Compound	Space group	System	Method	Result	experimental value
TaRuCoNi	F-43m, no. 216	-	DFT-LDA	N(E) within ~0.2 eV of EF 1.028 states/eV per atom; Fermi-surface average of vF 1.693 10⁵ m/s; spin polarisation near the Fermi level -77.61 %; maximum site-projected spin moment 1.462 μ_B	-
Mo2N	R-3m, no. 166	-	GGA-PBE	N(E) within ~0.2 eV of EF 0.568 states/eV per atom; Fermi-surface average of vF 4.095 10⁵ m/s	-
alpha-Ti	-	-	revTPSS	N(E) within ~0.2 eV of EF 1.021 states/eV per atom; Fermi-surface average of vF 2.860 10⁵ m/s	-
AuZn4Al5	Cm, no. 8	-	SCAN	N(E) within ~0.2 eV of EF 0.313 states/eV per atom	-
Au2AsCl	R3m	on the lattice of Au2PCl	PBEsol+D4	N(E) within ~0.2 eV of EF 0.298 states/eV per atom; Fermi-surface average of vF 5.529 10⁵ m/s	-
HfTi2NbN4	P4mm, no. 99	(100) biaxial strain, ε = +1.5%	LAK	N(E) within ~0.2 eV of EF 0.394 states/eV per atom	-
fcc Ni	-	-	GGA-PBEsol	N(E) within ~0.2 eV of EF 1.643 states/eV per atom; Fermi-surface average of vF 2.886 10⁵ m/s; spin polarisation near the Fermi level -78.91 %; GH 108.7 GPa; E_Hill 281.8 GPa; elastic stiffness coefficient c11 320.5 GPa	shear modulus = 76 GPa (electroformed), Young's modulus = 205 GPa (fcc, 288 K), C11 = 251 GPa (cubic, single crystal, 298 K, adiabatic)
TaMo	R-3m, no. 166	(0001) biaxial strain, ε = +4.5%	r2SCAN meta-GGA	N(E) within ~0.2 eV of EF 0.848 states/eV per atom; energy relative to the unstrained structure 68.60 meV per atom; average in-plane normal stress (+ tensile, − compressive) 14.91 GPa	-
Nb3Mo3AgAl	Pmm2, no. 25	-	WC	N(E) within ~0.2 eV of EF 1.086 states/eV per atom	-
TaNb2CN2	P-6m2, no. 187	-	DFT-LDA	N(E) within ~0.2 eV of EF 0.394 states/eV per atom	-
Pd4Al3Pb	R3, no. 146	-	r2SCAN meta-GGA	N(E) within ~0.2 eV of EF 0.198 states/eV per atom	-
NiCu5	P4/mmm, no. 123	-	r2SCAN meta-GGA	N(E) within ~0.2 eV of EF 0.429 states/eV per atom	-
Ti3VAl2C2	P3m1, no. 156	(0001) biaxial strain, ε = -1%	TPSS	N(E) within ~0.2 eV of EF 0.400 states/eV per atom	-
Pb3Ge5	Pm, no. 6	-	GGA-PBE	N(E) within ~0.2 eV of EF 0.312 states/eV per atom	-
WC-type NbN	-	-	RPBE	N(E) within ~0.2 eV of EF 0.111 states/eV per atom	-
Sb2GaP2As	P3m1	-	GGA-PBE	N(E) within ~0.2 eV of EF 0.200 states/eV per atom	-
Nb2CrSi6	C222	-	GGA-PBE	N(E) within ~0.2 eV of EF 0.421 states/eV per atom; GH 138.1 GPa; E_Hill 329.9 GPa; ν (Hill average) 0.194; polycrystalline P-wave velocity 8.215 km s⁻¹; aggregate shear-wave velocity VS 5.062 km s⁻¹	-
R8 Ge	-	-	PW91	N(E) within ~0.2 eV of EF 0.142 states/eV per atom	-
AuCu3-type ScIn3	Pm-3m	-	SCAN	N(E) within ~0.2 eV of EF 0.451 states/eV per atom; Fermi-surface average of vF 6.194 10⁵ m/s	-
alpha-NiS	-	(0001) biaxial strain, ε = +1.2%	r2SCAN meta-GGA	N(E) within ~0.2 eV of EF 0.633 states/eV per atom; Fermi-surface average of vF 3.521 10⁵ m/s; energy relative to the unstrained structure 2.568 meV per atom; average in-plane normal stress (+ tensile, − compressive) 2.824 GPa	-
ReO2	P42/mnm, no. 136	-	GGA-PBEsol	N(E) within ~0.2 eV of EF 0.631 states/eV per atom	-
CuBi	R-3m, no. 166	-	r2SCAN meta-GGA	N(E) within ~0.2 eV of EF 0.453 states/eV per atom; Fermi-surface average of vF 12.22 10⁵ m/s	-
WSO6	P4/mmm	-	GGA-PBE	N(E) within ~0.2 eV of EF 0.481 states/eV per atom	-
ZrNbCN	R3m, no. 160	+2% biaxial strain parallel to (0001), zero out-of-plane strain	GGA-PBEsol	N(E) within ~0.2 eV of EF 0.350 states/eV per atom; Fermi-surface average of vF 6.506 10⁵ m/s; average in-plane normal stress (+ tensile, − compressive) 12.39 GPa	-
Ta2VC3	I4/mmm, no. 139	(001) biaxial strain, ε = +0.75%	DFT-LDA	N(E) within ~0.2 eV of EF 0.412 states/eV per atom; energy relative to the unstrained structure 3.194 meV per atom; average in-plane normal stress (+ tensile, − compressive) 6.229 GPa	-
SiIn	P63mc, no. 186	-	vdW-DF	N(E) within ~0.2 eV of EF 0.641 states/eV per atom; Fermi-surface average of vF 5.874 10⁵ m/s	-
B2 VRu	Pm-3m	-	GGA-PBEsol	N(E) within ~0.2 eV of EF 1.522 states/eV per atom	-
B32 LiGa	-	-	AM05	N(E) within ~0.2 eV of EF 0.178 states/eV per atom; Fermi-surface average of vF 5.396 10⁵ m/s; GH 33.60 GPa; E_Hill 82.14 GPa; elastic stiffness coefficient c11 71.53 GPa; elastic stiffness coefficient c12 38.25 GPa	-
SbGa4As5	Cm	-	r2SCAN meta-GGA	N(E) within ~0.2 eV of EF 0.071 states/eV per atom	-
TaMoC2	R-3m, no. 166	-	rSCAN	N(E) within ~0.2 eV of EF 0.421 states/eV per atom; Fermi-surface average of vF 6.066 10⁵ m/s	-
γ′-Ni3Al	-	-	GGA-PBEsol	N(E) within ~0.2 eV of EF 0.904 states/eV per atom; Fermi-surface average of vF 2.378 10⁵ m/s; spin polarisation near the Fermi level -39.00 %; maximum site-projected spin moment 0.239 μ_B; ħω_p (directional average) 4.389 eV; ρ0λ averaged over transport directions 9.525 10⁻¹⁶ Ω m²	ordered moment = 0.075 μB (cubic Cu3Au type (L1_2), for Ni, magnetisation)
beta′-ZnAg	-	-	GGA-PBEsol	N(E) within ~0.2 eV of EF 0.240 states/eV per atom; Fermi-surface average of vF 14.16 10⁵ m/s	-